Computed values

PBEsol predicts that B1 NaBr (+3% biaxial strain parallel to (111)) has a computed smallest direct gap of 3.831 eV. As measured, unstrained NaBr (Fm-3m) has a band gap of 7.4 eV.
r²SCAN predicts that TaRhAl₂ (No. 123) has a formation energy of -0.51 eV/atom.
LDA gives Sn₃Se₂Te (No. 164) (remark: without LO-TO splitting) a highest zone-center phonon of 155 cm-1.
MACE-MPA-0 (machine-learned potential) gives In₂GaN₃ (No. 164) (+1% biaxial strain parallel to (0001)) a volume of 12.0 Å³/atom.
TPSS gives TiTaRu₂ (No. 123) (remark: doubtful: it includes the strain energy of another functional's geometry) a formation energy of -0.55 eV/atom.
r²SCAN gives fluorite-type LaH2 (Fm-3m) (-1.5% biaxial strain in the (001) plane, other dimensions held) a resistivity times mean free path, ρλ (in the basal plane) of 16.77 10⁻¹⁶ Ω m², a resistivity times mean free path, ρλ (along c) of 17.29 10⁻¹⁶ Ω m², an energy relative to the unstrained cell of 3.116 meV/atom and a mean in-plane stress, positive in tension of -2.266 GPa.
LDA gives BaSn₂Sb₂ (No. 164) a computed band gap of 0.00 eV.
r²SCAN gives cubic perovskite KZnF₃ a computed smallest direct gap of 6.559 eV.
LDA predicts that WNbMo₂ (No. 10) has a density of states within about 0.2 eV of the Fermi level of 0.468 states/eV per atom and a mean Fermi velocity of 7.538 10⁵ m/s.
PBEsol gives In₃BP₄ (No. 215) (remark: doubtful) a hole mass (harmonic mean over directions) of 0.466 m_e.
CHGNet 0.3.0 (machine-learned potential) gives B3 ZnO (P = 9 GPa) a volume of 11.7 Å³/atom. When ZnO (P63mc) at ambient pressure is measured, the volume is 11.90 Å³/atom (293 K, diffraction).
PET-OMAD-S (machine-learned potential) predicts that C54 TiSi2 (Fddd) (at 8 GPa) has a volume of 13.1 Å³/atom. Experiment gives TiSi2 (Fddd) at ambient pressure a volume of 14.14 Å³/atom (diffraction).
PBEsol predicts that L21 ScPd₂In has an elastic constant C44 of 69.59 GPa, a Poisson's ratio (Hill average) of 0.359, a longitudinal speed of sound in a polycrystal of 4.617 km/s, a transverse speed of sound in a polycrystal of 2.163 km/s and an elastic Debye temperature of 281.6 K.
r²SCAN gives ordered AlAs₀.₂₅P₀.₇₅ (No. 215) an electron effective mass of 0.30 m_e.
PBE gives L12 Pd₃Ti (No. 221) a volume of 15.1 Å³/atom. Experiment gives Pd3Ti (Pm-3m) a volume of 13.94 Å³/atom (diffraction).
PBEsol predicts that LaYO₃ (No. 156) (P = 1.5 GPa) has a lattice constant a of 3.771 Å, a lattice constant c of 5.871 Å, a density of 6.335 g/cm³, a mean distance to the nearest neighbour of 2.302 Å, a shortest distance from Y to its first shell of neighbours of 2.198 Å and a longest distance from Y to its first shell of neighbours of 2.222 Å.
r²SCAN gives HfWCN (P3m1) a volume of 11.2 Å³/atom.
HSE06@PBE gives cubic antiperovskite Na₃OCl (+1.5% biaxial strain parallel to (001)) a computed band gap of 3.63 eV.
WC gives strontiofluorite (SrF₂) (-1.5% biaxial strain parallel to (110)) an electron effective mass of 0.51 m_e.
GLLB-SC predicts that ordered ZnS₀.₅Te₀.₅ (No. 160) (-1.5% [0001] uniaxial strain, lateral dimensions fixed) has a hole mass (harmonic mean over directions) of 0.257 m_e.
LDA gives cristobalite-like BPO₄ a lowest optical phonon at the zone centre (negative if imaginary) of 234.4 cm⁻¹.
r²SCAN gives TaV₂ Laves phase (No. 227) (+3% biaxial strain parallel to (001)) a density of states within about 0.2 eV of the Fermi level of 1.154 states/eV per atom, a Drude plasma energy (mean over directions) of 2.925 eV, a Drude plasma energy (in the basal plane) of 2.777 eV, a Drude plasma energy (along c) of 3.201 eV, a resistivity times mean free path, ρλ (mean over directions) of 12.18 10⁻¹⁶ Ω m² and a resistivity times mean free path, ρλ (in the basal plane) of 13.55 10⁻¹⁶ Ω m².
rSCAN predicts that Na₂Te (No. 225) has a volume of 32.4 Å³/atom. In the lab, it shows a volume of 32.60 Å³/atom (diffraction).
vdW-DF2 predicts that zinc-blende GaP (No. 216) (P = 1.5 GPa) (remark: doubtful) has an electron effective mass of 0.31 m_e. In experiments on GaP (zincblende, F-43m) at ambient pressure, the electron mass is 0.34 m_e.
LDA gives CdSe (No. 194) (remark: doubtful: it includes the strain energy of another functional's geometry) an energy relative to the wurtzite structure of 119.9 meV/atom.
PBE predicts that fcc Pb (P = 4 GPa) has a density of states within about 0.2 eV of the Fermi level of 0.485 states/eV per atom and a mean Fermi velocity of 14.53 10⁵ m/s.
PBEsol gives KNbO₂ (No. 194) a density of 5.477 g/cm³, a mean distance to the nearest neighbour of 2.257 Å, a lattice constant a of 2.998 Å, a lattice constant c of 12.78 Å and a mean distance from the K site to its 6 nearest neighbours of 2.588 Å.
GFN1-xTB (tight binding) gives TiO (P63/mmc) a computed band gap of 0.00 eV.
PBEsol gives MoPt2-type WPt₂ a density of 21.23 g/cm³, a mean distance to the nearest neighbour of 2.718 Å, a lattice constant a of 2.759 Å, a lattice constant b of 3.941 Å, a lattice constant c of 8.260 Å and a mean distance from the W site to its 12 nearest neighbours of 2.762 Å.
PBE0@PBE gives zinc-blende ZnSe (F-43m) a computed band gap of 3.09 eV. Experiment gives it a band gap of 2.58 eV (298 K, direct).
EAM (force field) predicts that TiAlCu₂ (No. 99) has a volume of 14.7 Å³/atom. Experimentally, TiAlCu2 (Fm-3m) has a volume of 13.66 Å³/atom (diffraction).
PBEsol gives Mo₂AsN (No. 187) a density of states within about 0.2 eV of the Fermi level of 0.550 states/eV per atom, a mean Fermi velocity of 4.536 10⁵ m/s, a shear modulus (Hill average) of 138.1 GPa, a Young's modulus (Hill average) of 353.0 GPa, an elastic constant C11 of 405.1 GPa and an elastic constant C12 of 140.1 GPa.